Calculated properties

| Crystal | Symmetry | System | lab value | Functional | Remark | Maximum local spin moment [Bohr magnetons] |
|---|---|---|---|---|---|---|
| AlGa₆YN₈ | P4̄2m, #111 | neutral native aluminum interstitial, 32-atom simulation cell | - | r2SCAN meta-GGA | - | 0.164 |
| TlGeVCl₆ | P312, #149 | - | - | DFT (PBEsol) | - | 1.857 |
| WNiSr₂O₆ | I4/m, #87 | - | ordered moment 1.9 μB (tetragonal B-site ordered double perovskite, for Ni, 1.5 K, neutron powder diffraction) | optB88-vdW | - | 1.589 |
| ZrCuF₆ | C2/m, #12 | - | - | PBEsol+U | - | 0.828 |
| PtMnSeS₃ | Pm, #6 | - | - | HSE06 hybrid DFT | not the ground state | 3.592 |
| BiAuO₂ | C2/m, #12 | neutral bismuth on the gold site (site 2 of 2), 32-atom simulation cell | - | DFT (PBEsol) | doubtful: differences from other cells or methods may come from unequal k-meshes, smearings or other settings | 0.019 |
| VZnF₅ | C2/c, #15 | - | - | optB88-vdW | - | 1.835 |
| MoNiF₆ | R3̄, #148 | neutral molybdenum on the nickel site, 32-atom simulation cell | - | DFT (PBEsol) | doubtful: the result may have an error that comes from the set-up or the analysis | 1.756 |